HSE06@PBE gives SiCO4 [#9] a calculated energy gap of 8.03 eV.

GGA-PBE gives rutile TiO2 a unit-cell parameter a of 4.637 Å, a cell parameter along the c axis of 2.963 Å, a crystallographic density D_x of 4.165 g cm⁻³, a mean distance to the closest neighbouring atom of 1.956 Å and a minimum atomic pair distance r_min of 1.956 Å. In the lab, it shows a = 4.59, c = 2.96 Å (powder, X-ray diffraction) and a density of 4.26 g/cm³ (rutile, specific gravity).

PET-OMAD-S (machine-learned potential) predicts that the MnP-type PdSi(010) surface (3.5 Å film) has an E_surf of 1.46 J m⁻².

GGA-PBE predicts that TaGe2Sb [#160] (remark: doubtful: it includes the strain energy of another functional's geometry) has a ΔH_f of 0.26 eV/atom.

GGA-PBE gives a neutral vacancy on the Co sublattice in Heusler FeCo2Si (32-atom cell, from the pure elements) a defect formation enthalpy ΔH_f of 0.71 eV.

r²SCAN gives a neutral vacancy on the P sublattice in GaP (32-atom cell, P-rich) a defect formation enthalpy ΔH_f of 4.13 eV.

GGA-PBEsol gives SnPdAuAg [#31] an electronic density of states near the Fermi level (within about 0.2 eV) of 0.411 states/eV per atom.

PBE+D3(BJ) predicts that neutral Mo on the vanadium site in MoVS2Se2 [#187] (24-atom cell) has an electronic density of states near the Fermi level (within about 0.4 eV) of 0.333 states/eV per atom, a DOS spin polarization near E_F of -6.87 %, a net magnetic moment of the simulation cell (spin only) of 1.116 Bohr magnetons and a largest local spin magnetic moment μ_spin of 0.333 Bohr magnetons.

rev-vdW-DF2 gives a 2D sheet of 1T'-MoTe2 (2 layers) an electronic density of states near the Fermi level (within about 0.2 eV) of 0.305 states/eV per atom.

MACE-MPA-0 (machine-learned potential) predicts that the GaIn2As3(11-20) surface [#156] (4.2 Å film) has an E_surf of 0.41 J m⁻².

LDA gives the LaSbTe(100) surface [#129] (6.5 Å film) (remark: doubtful) an electronic density of states near the Fermi level (within about 0.2 eV) of 0.765 states/eV per atom.

PBE0 gives BaPbTiSnO6 [Imm2] a calculated energy gap of 4.49 eV.

GGA-PBEsol gives a 2D sheet of GaSe a conduction band minimum below the vacuum level of 3.75 eV.

PBE+D4 gives neutral O at an interstitial site in trigonal Te (27-atom cell, from the pure elements) (remark: doubtful: it includes the strain energy of another functional's geometry) a defect formation enthalpy ΔH_f of -0.26 eV.

BLYP gives Re4S5Se3 [#6] an electronic density of states near the Fermi level (within about 0.4 eV) of 0.300 states/eV per atom.

LDA predicts that a 2D sheet of VBiC2 [#156] (1 layer) (remark: doubtful: it includes the strain energy of another functional's geometry) has a ΔH_f of 0.94 eV/atom.